{"formula": "W2Mo2CrC5", "sg": "No. 8", "xc": "DFT-PBEsol", "volume [Å³/atom]": 9.9}
{"formula": "B2 CoGa", "sg": "No. 221", "case": "(111) biaxial strain, ε = +0.75%", "xc": "OFR2", "volume [Å³/atom]": 11.5, "experimental value": "unstrained CoGa (Pm-3m): volume = 11.92 Å³/atom (diffraction)"}
{"formula": "GdCdAsO", "sg": "P4/nmm", "case": "-0.8% biaxial strain in the (001) plane", "xc": "PET-OMat-S (machine-learned potential)", "volume [Å³/atom]": 19.7}
{"formula": "AgCd2AlSe4", "sg": "No. 8", "case": "-1.5% [100] uniaxial strain", "xc": "PET-OMat-S (machine-learned potential)", "volume [Å³/atom]": 27.5}
{"formula": "Ca5Au4Mg", "sg": "No. 123", "xc": "DFT-r2SCAN", "volume [Å³/atom]": 25.0}
{"formula": "C5H4N2O2", "sg": "P21/m", "case": "at 3 GPa", "xc": "r2SCAN+rVV10", "volume [Å³/atom]": 8.3, "experimental value": "C5H4N2O2 (P21/m) at ambient pressure: volume = 10.17 Å³/atom (293 K, diffraction)"}
{"formula": "Ta3RhFe2Al3", "sg": "No. 189", "xc": "MACE-MPA-0 (machine-learned potential)", "volume [Å³/atom]": 14.7}
{"formula": "ZrNb2Mn", "sg": "P4/mmm", "case": "+4.5% uniaxial strain along [110]", "xc": "SevenNet-l3i5 (machine-learned potential)", "volume [Å³/atom]": 18.1}
{"formula": "Ge2Bi2Te5", "sg": "No. 8", "xc": "MACE-MPA-0 (machine-learned potential)", "volume [Å³/atom]": 33.7}
{"formula": "Pd20AgAu3", "sg": "No. 139", "xc": "PET-OMat-S (machine-learned potential)", "volume [Å³/atom]": 15.7}
{"formula": "Ca8Co", "sg": "Fm-3m", "case": "+0.75% uniaxial strain along [110]", "xc": "DFT-HSE06", "volume [Å³/atom]": 39.1}
{"formula": "Cu6Si", "sg": "No. 166", "xc": "SevenNet-l3i5 (machine-learned potential)", "volume [Å³/atom]": 12.0}
{"formula": "AlAu3O6", "sg": "No. 12", "xc": "DFT-PBEsol", "volume [Å³/atom]": 12.4}
{"formula": "Ge4OF6", "sg": "No. 146", "xc": "r2SCAN+rVV10", "volume [Å³/atom]": 19.4}
{"formula": "Ba2Ca2Zn2AsPBi2", "sg": "No. 8", "case": "under 6 GPa pressure", "xc": "DFT-PBEsol", "volume [Å³/atom]": 25.5}
{"formula": "ordered AlAs0.875Sb0.125", "sg": "No. 121", "xc": "SOGGA", "volume [Å³/atom]": 23.5}